r2SCAN+SOC predicts that the orthorhombic MoPt₂(110) surface in #71 (d_slab = 11.3 Å) has a work function Φ of 5.3 eV.
HLE16 gives Al substituting for Si in Cu2SiO3 in Cmc21 (1 in 6) a net magnetic moment of the simulation cell (spin only) of 1 μB and a largest atomic spin magnetic moment of 0.099 μB.
optB86b-vdW gives a (001) film of TiGe (about 9 Å thick) a mean density of states in a window of roughly ±0.2 eV centred on E_F of 0.508 states/eV per atom.
DFT-r2SCAN predicts that the monoclinic TiV₅(110) surface in #12 (d_slab = 3.6 Å) has a mean density of states in a window of roughly ±0.2 eV centred on E_F of 1.744 states/eV per atom.
DFT-r2SCAN predicts that a Li_Mg center (next to 6 Mg and 8 Zn) in tetragonal Mg₅PtZn₄ in #123 (substituted fraction x = 1/20) (remark: doubtful: the k-mesh, or the interpolation on it, may be too coarse) has a length of lattice vector a of 3.259 Å and a c-axis length of 15.82 Å.
DFT-r2SCAN predicts that orthorhombic ordered In₀.₂Ga₀.₆Al₀.₂P in #44 has a lowest ω_opt(Γ) (< 0 if imaginary) of 66.31 1/cm.
DFT-HSE06 predicts that the orthorhombic CaMg₅Ag₂(100) surface in #71 (d_slab = 5.4 Å) has a calculated bandgap of 0.0 eV.
DFT-PBEsol predicts that the monoclinic Ni₈Ga₂Sb(001) surface in #12 (d_slab = 16.4 Å) has a mean density of states in a window of roughly ±0.2 eV centred on E_F of 0.892 states/eV per atom.
DFT-HSE06 predicts that the monoclinic Cs₂PaF₇(001) surface in #15 (d_slab = 7.0 Å) has an electron affinity (EA) of 2.4 eV.
SOGGA predicts that a V_Sr⁰ center in hexagonal LiSrP in #194 (24 atoms per supercell, pure elements as reference) has a defect formation energy of 4.1 eV.
optB88-vdW gives a Cl_S center (next to 2 Mo and 1 V) in orthorhombic ZrMo₂VS₈ in #25 (substituted fraction x = 1/16) a mean density of states in a window of roughly ±0.4 eV centred on E_F of 0.452 states/eV per atom.
DFT-r2SCAN gives Sr substituting for Ba in Ba2CdReO6 in Fm-3m (1 in 8) a length of lattice vector a of 8.322 Å, a ⟨d⟩ from the doped site to its 12 NNs of 2.915 Å and a relative variation of the volume per atom of -0.599 %.
DFT-HSE06 gives the hexagonal tantalum disilicide(112̄0) surface (d_slab = 5.6 Å) a calculated bandgap of 0.0 eV. In the lab, bulk TaSi2 (P6422) shows a band gap of 0 eV (a metal, no gap).
HSE12s gives a Mg_Ag center (site 1 of 2) in 4H hexagonal metallic silver (substituted fraction x = 1/48) a mean density of states in a window of roughly ±0.4 eV centred on E_F of 0.232 states/eV per atom.
DFT-HSE06 gives the monoclinic TiVSi₄(001) surface in #12 (d_slab = 21.2 Å) (remark: doubtful: it includes the strain energy of another functional's geometry) a surface energy σ of 1.4 J/m^2.
DFT-r2SCAN predicts that tetragonal Pt₅Ni₄ in #139 has a mean density of states in a window of roughly ±0.2 eV centred on E_F of 1.154 states/eV per atom, a spin polarization ratio near the Fermi energy of -68.28 % and a largest atomic spin magnetic moment of 0.971 μB.
HISS+SOC gives the (11-20) surface of Au2SnSb in R3m (10.3 Å film) (remark: doubtful: it includes the strain energy of another functional's geometry) a surface energy σ of 0.3 J/m^2.
DFT-HSE06 predicts that As substituting for Mo (site 1 of 2) in MoN in P31c (1 in 24) (remark: doubtful: the cells may differ in a second way, such as a distortion that only some of them made, so their differences needn't come from the stated change) has a substitution energy of 5.1 eV.
DFT-PBEsol predicts that rhombohedral LiFeTi₂O₆ in #146 (remark: not the ground state) has a m_e* of 3.21 m₀.
DFT-PBEsol gives an Au_Mg center (next to 2 Ga, 8 Mg and 2 Zn) in orthorhombic Mg₆ZnGa in #69 (substituted fraction x = 1/24) (remark: doubtful: it relaxed to a cell whose proportions differ from the given one's by over 8%) a substitution energy of -0.9 eV.
DFT-HSE06 gives tetragonal MgW₄Ir₅ in #123 a mean density of states in a window of roughly ±0.2 eV centred on E_F of 0.363 states/eV per atom.
CAM-B3LYP predicts that trigonal InSiS₃ in #162 has a calculated maximum gap around the Fermi energy of 4.748 eV and a calculated gap between the highest occupied and lowest unoccupied levels of 4.748 eV.
DFT-r2SCAN predicts that monoclinic Na₂Li₂RuO₄ in #12 (remark: not the ground state) has a length of lattice vector a of 10.62 Å, a b-axis length of 3.176 Å and a c-axis length of 7.533 Å.
PBEsol+D3 predicts that a Li_Na center (site 2 of 2) in rhombohedral KNa₂BiBr₆ in #146 (substituted fraction x = 1/6) (remark: doubtful: it includes the strain energy of another functional's geometry) has a substitution energy of 0.1 eV.